AgAlO2 [P63/mmc], -1% biaxial strain in the (0001) plane | r2SCAN (remark: without LO-TO splitting) | highest-frequency Γ mode without LO–TO splitting 820 cm^-1 [experiment: unstrained AgAlO2 (3-layer polytype, R-3m): highest zone-centre phonon = 711 cm⁻¹ (powder, Raman)]
cubic Hf3N4 [I-43d], +3% uniaxial strain along [110], other dimensions held | HISS (remark: without LO-TO splitting) | highest-frequency Γ mode without LO–TO splitting 727 cm^-1